{"formula": "trigonal SnSi5C6", "sg": "P31m", "case": "C-site N (site 2 of 3), substituted fraction x = 1/18", "xc": "DFT (LDA)", "calculated widest gap near the Fermi level [eV]": 2.454, "calculated gap between filled and empty levels [eV]": 0.000}
{"formula": "trigonal ordered In0.5Ga0.5S0.25Te0.75", "sg": "P3m1", "case": "In-site Cd (next to 1 In and 3 Te), substituted fraction x = 1/8", "xc": "PBEsol+D3(BJ)", "calculated widest gap near the Fermi level [eV]": 0.422, "calculated gap between filled and empty levels [eV]": 0.000}
{"formula": "zinc-blende BN", "case": "neutral B interstitial, cell size N_atoms = 32", "xc": "non-SCC DFTB (tight binding)", "calculated widest gap near the Fermi level [eV]": 3.969, "calculated gap between filled and empty levels [eV]": 0.000, "experiment": "undoped BN (cubic, F-43m): band gap 6.4 eV"}
{"formula": "trigonal Ge5Si7", "sg": "P3m1", "xc": "PBE0", "calculated widest gap near the Fermi level [eV]": 1.516, "calculated gap between filled and empty levels [eV]": 1.516}
{"formula": "ferroelectric LiTaO3", "sg": "R3c", "case": "neutral Li vacancy, 40-atom cell", "xc": "DFT-PBEsol", "calculated widest gap near the Fermi level [eV]": 3.528, "calculated gap between filled and empty levels [eV]": 0.000, "experiment": "undoped LiTaO3 (R3c): band gap 4.7 eV"}
{"formula": "monoclinic YScSi2O7", "sg": "C2", "case": "Si-site Fe, substituted fraction x = 1/6", "xc": "PBE0", "remark": "doubtful", "calculated widest gap near the Fermi level [eV]": 3.045}
{"formula": "RuSe2", "sg": "Pnnm", "case": "I substituting for Se, 6.25% I", "xc": "HSE03", "calculated widest gap near the Fermi level [eV]": 0.737, "calculated gap between filled and empty levels [eV]": 0.114, "net spin moment of the cell [μB]": 0.999, "largest spin moment on one atom [μB]": 0.292, "experiment": "undoped RuSe2 (Pa-3): optical gap 1.0 eV (298 K)"}
{"formula": "monoclinic ordered Hf0.25Ti0.75O2", "sg": "C2/m", "xc": "DFT-PBEsol", "calculated widest gap near the Fermi level [eV]": 1.937, "calculated gap between filled and empty levels [eV]": 1.937}
{"formula": "behierite (BTaO4)", "case": "Ta-site Mo, substituted fraction x = 1/6", "xc": "DFT-PBEsol", "calculated widest gap near the Fermi level [eV]": 1.759, "calculated gap between filled and empty levels [eV]": 0.704}
{"formula": "4H-ZnS", "sg": "P63mc", "case": "S-site P (site 2 of 2), substituted fraction x = 1/16", "xc": "DFT (LDA)", "calculated widest gap near the Fermi level [eV]": 1.842, "calculated gap between filled and empty levels [eV]": 0.000, "experiment": "undoped ZnS (4H, P63mc): band gap 3.85 eV"}
{"formula": "monoclinic LiYO2", "case": "neutral antisite Li on the Y sublattice, cell size N_atoms = 32", "xc": "SCAN", "calculated widest gap near the Fermi level [eV]": 4.471, "calculated gap between filled and empty levels [eV]": 0.000}
{"formula": "triclinic ordered In0.5Ga0.5As", "sg": "P1", "case": "neutral antisite In on the Ga sublattice (site 1 of 3), cell size N_atoms = 24", "xc": "PBEsol0", "calculated widest gap near the Fermi level [eV]": 1.305, "calculated gap between filled and empty levels [eV]": 1.305, "experiment": "undoped In0.5Ga0.5As (alloy, F-43m): band gap 0.81 eV"}
{"formula": "Ga2Al2SiO8", "sg": "C2/m", "case": "neutral O vacancy (next to 1 Al and 2 Si), 39-atom cell", "xc": "PBE0@PBE", "calculated widest gap near the Fermi level [eV]": 4.386, "calculated gap between filled and empty levels [eV]": 4.386}
{"formula": "monoclinic ordered Zr0.25Hf0.75O2", "sg": "P2/m", "case": "O-site Cl (site 3 of 4), substituted fraction x = 1/16", "xc": "HSE06+D3(BJ)", "remark": "doubtful", "calculated widest gap near the Fermi level [eV]": 3.329, "net spin moment of the cell [μB]": 1}
{"formula": "rhombohedral ordered MgSn0.5Si0.5O3", "sg": "R3", "case": "Si-site Ge, substituted fraction x = 1/7", "xc": "DFT-PBE", "calculated widest gap near the Fermi level [eV]": 3.360, "calculated gap between filled and empty levels [eV]": 3.360}
{"formula": "trigonal Pd3P2S8", "sg": "P-3m1", "case": "P-site As, substituted fraction x = 1/4", "xc": "DFT-PBE", "calculated widest gap near the Fermi level [eV]": 1.150, "calculated gap between filled and empty levels [eV]": 1.150, "experiment": "undoped Pd3P2S8 (P-3m1): optical gap 2.2 eV (approximate value)"}
{"formula": "cubic Na3CaLuSe4", "sg": "P-43m", "case": "neutral antisite Na on the Lu sublattice, cell size N_atoms = 36", "xc": "DFT-PBEsol", "calculated widest gap near the Fermi level [eV]": 2.347, "calculated gap between filled and empty levels [eV]": 0.000}
{"formula": "monoclinic LaLuTa2O8", "sg": "C2", "case": "Ta-site Hf (site 1 of 2), substituted fraction x = 1/4", "xc": "DFT-PBE", "calculated widest gap near the Fermi level [eV]": 3.968, "calculated gap between filled and empty levels [eV]": 0.000}
{"formula": "trigonal ZrPCl", "sg": "P3m1", "case": "Cl-site Se, biaxial ε_∥ = +0.8% on (0001), doping level 1/9", "xc": "PBE+D3(BJ)", "calculated widest gap near the Fermi level [eV]": 1.301, "calculated gap between filled and empty levels [eV]": 0.000}
{"formula": "Ga2AsP", "sg": "P-4m2", "case": "neutral P-on-As antisite, 32-atom cell", "xc": "DFT (LDA)", "calculated widest gap near the Fermi level [eV]": 1.054, "calculated gap between filled and empty levels [eV]": 1.054, "experiment": "undoped GaP0.5As0.5 (alloy, F-43m): band gap 2.05 eV"}
{"formula": "monoclinic InGaAlN3", "sg": "Cm", "xc": "DFT-HSE06", "calculated widest gap near the Fermi level [eV]": 2.060, "calculated gap between filled and empty levels [eV]": 2.060}
{"formula": "tetragonal ordered Sc0.5Al0.5N", "sg": "P4/mmm", "case": "neutral vacancy on the N sublattice (next to 4 Al and 2 Sc), cell size N_atoms = 32", "xc": "DFT (LDA)", "calculated widest gap near the Fermi level [eV]": 0.249, "calculated gap between filled and empty levels [eV]": 0.000}
{"formula": "cubic ordered Zn0.25Cd0.75S", "sg": "P-43m", "xc": "HSE06@PBE", "calculated widest gap near the Fermi level [eV]": 2.123, "calculated gap between filled and empty levels [eV]": 2.123}
{"formula": "trigonal ordered Ga0.5Al0.5N", "sg": "P3m1", "case": "Al-site Sc (site 2 of 2), substituted fraction x = 1/8", "xc": "HSEsol", "calculated widest gap near the Fermi level [eV]": 4.010, "calculated gap between filled and empty levels [eV]": 4.010}
{"formula": "In2O3", "sg": "Pbcn", "case": "F substituting for O (site 1 of 2), 1 in 24", "xc": "r2SCAN+rVV10", "calculated widest gap near the Fermi level [eV]": 1.347, "calculated gap between filled and empty levels [eV]": 0.000, "experiment": "undoped In2O3 (cubic, Ia-3): band gap 2.8 eV (direct)"}
{"formula": "monoclinic GaAl2N3", "sg": "Cm", "case": "neutral vacancy on the Ga sublattice (site 2 of 2), cell size N_atoms = 24", "xc": "DFT (LDA)", "calculated widest gap near the Fermi level [eV]": 2.204, "calculated gap between filled and empty levels [eV]": 0.000, "experiment": "GaAl2N3 (alloy, P63mc): band gap 4.87 eV (film, optical transmittance and reflectance)"}
{"formula": "ZnGeO3 ilmenite", "case": "Zn-site Ga, substituted fraction x = 1/8", "xc": "DFT-PBE", "calculated widest gap near the Fermi level [eV]": 1.816, "calculated gap between filled and empty levels [eV]": 0.000}
{"formula": "orthorhombic ordered Sc0.75In0.25N", "sg": "Cmmm", "case": "neutral vacancy on the N sublattice (next to 1 In and 5 Sc), cell size N_atoms = 32", "xc": "DFT-r2SCAN", "calculated widest gap near the Fermi level [eV]": 0.687, "calculated gap between filled and empty levels [eV]": 0.000}
{"formula": "alpha-Li3N", "case": "(0001) biaxial strain, ε_∥ = +1%", "xc": "DFT-HSE06", "calculated widest gap near the Fermi level [eV]": 2.002, "calculated gap between filled and empty levels [eV]": 2.002, "experiment": "unstrained Li3N (P6/mmm): band gap 2.2 eV (300 K)"}
{"formula": "monoclinic ordered BeAl1.5Ga0.5O4", "sg": "Pm", "case": "Al-site Cd (site 2 of 3), substituted fraction x = 1/9", "xc": "r2SCAN+D3(BJ)-ATM", "calculated widest gap near the Fermi level [eV]": 3.530, "calculated gap between filled and empty levels [eV]": 0.253}
{"formula": "InAlN2", "sg": "P3m1", "case": "Se substituting for N (site 4 of 6), 1 in 18", "xc": "DFT (LDA)", "calculated widest gap near the Fermi level [eV]": 0.456, "calculated gap between filled and empty levels [eV]": 0.000, "experiment": "Al0.5In0.5N (alloy, wurtzite, P63mc): optical gap 2.56 eV (film, sputtered on sapphire, degenerate n-type 10^20-10^21 cm-3, Burstein-Moss shifted)"}
{"formula": "trigonal ordered W0.25Mo0.75S1.75Se0.25", "sg": "P3m1", "xc": "PBE+D3(BJ)", "calculated widest gap near the Fermi level [eV]": 0.554, "calculated gap between filled and empty levels [eV]": 0.554}